Calculations on zinc blende SiGe with r2SCAN yield a ΔEf of 0.02 eV per atom.
With MACE-MPA-0 (machine-learned potential), we obtain for Al₅P₂As₂Sb in I-4m2, #119 a compression modulus of 81 GPa.
Calculations on PbBe₃O₄ in P-62c, #190 with MACE-MPA-0 (machine-learned potential) (remark: without LO-TO splitting) yield a top zone-centre optical mode of 880 cm-1.
Calculations on TaSiC₂ in P3m1, #156 with PET-OMat-S (machine-learned potential) yield a ΔEf of 0.00 eV per atom.
Calculations on InScN2 in P3m1 with PW91 yield a mh* (harmonic average over directions) of 0.759 mₑ.
Calculations on InAlN₂ in P3m1, #156 (+2% biaxial strain in the (11-20) plane) with GW (G₀W₀@PBE) yield a computed band-gap energy of 1.56 eV. Experimentally, Al0.5In0.5N (alloy, wurtzite, P63mc) has an optical gap of 2.56 eV (film, sputtered on sapphire, degenerate n-type 10^20-10^21 cm-3, Burstein-Moss shifted).
Calculations on CdBe₄S₄Te in R3m, #160 with PBE yield an electron effective mass m* of 0.42 mₑ.
With MEAM (force field), we obtain for A15 V₃Pt (+3% biaxial strain in the (110) plane, other dimensions held) a strain-induced change in total energy of 34.13 meV per atom and a mean biaxial stress (tension positive) of 12.02 GPa.
With PBE, we obtain for PtNiGe₂ in Pmc2₁, #26 (+2% uniaxial strain along [001]) an a of 3.577 angstrom, a b of 6.033 angstrom, a unit-cell parameter c of 5.695 angstrom, a theoretical density of 10.78 g cm⁻³, a mean nearest-neighbor separation of 2.430 angstrom and a shortest Pt–neighbor distance in the first coordination shell of 2.474 angstrom.
With PBEsol, we obtain for In₄AlP₅ in R3m, #160 (on the lattice of In4AlAs5) a mean nearest-neighbor separation of 2.573 angstrom and a mean distance between the phosphorus site and the 4 closest atoms of 2.602 angstrom.
Calculations on Ru₈GeSi₇ in R3, #146 with SevenNet-l3i5 (machine-learned potential) yield a ΔEf of -0.60 eV per atom.
Calculations on Hf₃ZrSe₈ in C2/m, #12 with PET-MAD-S 1.6 (machine-learned potential) yield an average volume per atom of 25.3 Å³ per atom.
Calculations on Hf₂PtNiSi₄ in Pm, #6 with LDA yield a ΔEf of -0.60 eV per atom.
With PBEsol, we obtain for Ca₃BN₃ in P4/mmm, #123 an a of 3.519 angstrom, a unit-cell parameter c of 8.059 angstrom, a theoretical density of 2.880 g cm⁻³ and a mean nearest-neighbor separation of 1.893 angstrom. Experiment gives it a = 3.549, c = 8.214 Å (diffraction).
With MACE-MPA-0 (machine-learned potential), we obtain for Zr3TiO8 in C222 (-1.5% biaxial strain in the (100) plane) a strain-induced change in total energy of 3.706 meV per atom and a mean biaxial stress (tension positive) of -2.813 GPa.
Calculations on CaSn₂CdO₄ in Pm, #6 (at 1.5 GPa) with HSE06@PBE yield a computed minimum direct energy gap of 2.054 eV.
Calculations on CdBeSSe in P3m1, #156 with vdW-DF-cx yield a mh* (harmonic average over directions) of 0.361 mₑ.
Calculations on tetragonal Be₁₂Ti with PW91 yield a near-Fermi-level density of states (DOS, window half-width ≈ 0.4 eV) of 0.221 states/eV per atom.
Calculations on Hf3TiS4Se4 in P3m1 with r²SCAN0 yield a computed band-gap energy of 1.69 eV.
Calculations on MgZnAsF in P3m1, #156 (at 6 GPa) with PBE yield a computed minimum direct energy gap of 1.005 eV.
Calculations on HfGeO₄ in Cmmm, #65 with LDA (VWN) yield a mh* (harmonic average over directions) of 1.725 mₑ.
Calculations on NaAg₂PS₄ in P-42₁m, #113 with LDA (remark: doubtful) yield a mh* (harmonic average over directions) of 1.179 mₑ.
Calculations on InAlAsSb in R3m, #160 with PBEsol (remark: without LO-TO splitting) yield a top zone-centre optical mode of 344 cm-1.
With PET-OMAD-S (machine-learned potential), we obtain for GeZrN₂ in P-6m2, #187 a ΔEf of -0.52 eV per atom.